- K2TeI6 [#87]: hybrid DFT (HSE06) computed energy band gap 2.28 eV; vs observed: K2TeI6 (P21/c): optical gap 1.38 eV (optical)